{"compound": "ZrSnPt₃Se₁₀", "space_group": "P3m1, No. 156", "method": "LDA", "volume [Å³ per atom]": 21}
{"compound": "ZrSe", "space_group": "P4/nmm", "method": "SOGGA11", "remark": "doubtful: it relaxed to a cell whose proportions differ from the given one's by over 8%", "volume [Å³ per atom]": 20}
{"compound": "SrAg₂SiSSe₃", "space_group": "P1, No. 1", "method": "GGA-PBEsol", "volume [Å³ per atom]": 23}
{"compound": "Cu₂Al₇", "space_group": "P-31m, No. 162", "method": "EAM (force field)", "volume [Å³ per atom]": 16}
{"compound": "Gd₅ScTeO₁₂", "space_group": "P1, No. 1", "method": "MACE-MPA-0 (machine-learned potential)", "volume [Å³ per atom]": 14}
{"compound": "CoNi4", "space_group": "Immm", "method": "HSE06", "volume [Å³ per atom]": 11}
{"compound": "Na2CdGeTe2Se2", "space_group": "C2", "method": "optPBE-vdW", "volume [Å³ per atom]": 29}
{"compound": "CsVI3", "space_group": "P63/mmc", "method": "MACE-MPA-0 (machine-learned potential)", "remark": "not the ground state", "volume [Å³ per atom]": 41, "lab value": "volume = 38.72 Å³/atom (diffraction)"}